First-principles data

When tetragonal MgCdPbHgSe4 [#82] is calculated with CHGNet 0.3.0 (machine-learned potential), the atomic volume is 31.5 Å³/atom.
When tetragonal Hf5Cd4Al [#123] (+1.5% biaxial strain in the (001) plane) is calculated with r2SCAN meta-GGA, the atomic volume is 20.5 Å³/atom.
When rhombohedral Sr2AuO2I [#166] is calculated with r2SCAN meta-GGA, the atomic volume is 25.0 Å³/atom.
We ran r2SCAN meta-GGA on rhombohedral CaGe2P2 [#166] (+0.8% biaxial strain in the (0001) plane) and found that its atomic volume is 20.9 Å³/atom.
When trigonal CuNiAl [#156] is calculated with PET-OMat-S (machine-learned potential), the atomic volume is 12.6 Å³/atom.
We ran DFT (PBEsol) on tetragonal SrPbSn2O6 [#121] (+3% biaxial strain in the (100) plane) and found that its atomic volume is 13.8 Å³/atom.
When HfSnS4 [C2/m] is calculated with DFT-LDA, the atomic volume is 21.0 Å³/atom.
When unstrained TiS2 (C2/m) is measured, the volume is 39.12 Å³/atom (diffraction). We ran GFN1-xTB (tight binding) on spinel titanium disulfide (-0.8% uniaxial strain along [001]) and found that its atomic volume is 18.7 Å³/atom.
We ran DFT (PBEsol) on Ba2Pt4GeSb3 [P-4m2] (+2.4% biaxial strain in the (110) plane) and found that its atomic volume is 23.3 Å³/atom.
In experiments on LaAgTiO4 (P4/nmm) at ambient pressure, the volume is 13.31 Å³/atom (diffraction). We ran DFT (PBEsol) on tetragonal LaAgTiO4 [#129] (at 9 GPa) and found that its atomic volume is 12.2 Å³/atom.
We ran optPBE-vdW on tetragonal Mg2ScO4 [#139] and found that its atomic volume is 12.6 Å³/atom.
When orthorhombic TaCd [#67] is calculated with r2SCAN meta-GGA, the atomic volume is 19.2 Å³/atom.